## Sc2InN3 (space group P-3m1), +2% uniaxial strain along [0001]
PBE results
hole mass (harmonic mean over directions): 0.414 m_e

## Sn2SiGe3 (space group P3m1)
LDA results
remark: doubtful
density of states within about 0.2 eV of the Fermi level: 0.039 states/eV per atom

## WMoS2Se2 (space group Pm), -3% biaxial strain in the (001) plane
r2SCAN+D3(BJ) results
volume: 18.3 Å³/atom

## InGaPAs (space group P-4m2), +1.5% biaxial strain in the (001) plane
PET-MAD-S 1.6 (machine-learned potential) results
lowest optical phonon at the zone centre (negative if imaginary): 54.13 cm⁻¹

## Na2YTe2F (space group Cmmm)
WC results
transverse speed of sound in a polycrystal: 2.229 km/s
elastic Debye temperature: 243.6 K

## In2GaP3 (space group I-4m2), -1% biaxial strain in the (110) plane
PBEsol results
calculated band gap: 0.77 eV

## wurtzite gallium monophosphide (space group P63mc)
MACE-MPA-0 (machine-learned potential) results
shear modulus (Hill average): 42.13 GPa
Young's modulus (Hill average): 107.7 GPa
energy relative to the zinc blende structure: 8.04 meV/atom
Poisson's ratio (Hill average): 0.278
Vickers hardness (empirical estimate): 6.362 GPa
longitudinal speed of sound in a polycrystal: 5.870 km/s
experiment: GaP (F-43m): shear modulus 56.5 GPa, Young's modulus 142 GPa, Poisson's ratio 0.305 (298 K), Knoop hardness 8.34 GPa, longitudinal speed of sound 6.3 km/s

## PbCdSSe (space group R3m), +2% biaxial strain in the (11-20) plane
PET-OMAD-S (machine-learned potential) results
volume: 24.3 Å³/atom

## ordered ZnSe0.4Te0.6 (space group Cm)
PBE results
calculated band gap: 0.86 eV

## ordered CdSe0.25Te0.75 (space group P-4m2)
PET-OMAD-S (machine-learned potential) results
volume: 32.6 Å³/atom

## GeZr2SiO8 (space group Imm2)
MACE-MPA-0 (machine-learned potential) results
volume: 11.0 Å³/atom

## La3Ge2N3O4 (space group Immm)
MACE-MPA-0 (machine-learned potential) results
bulk modulus: 156 GPa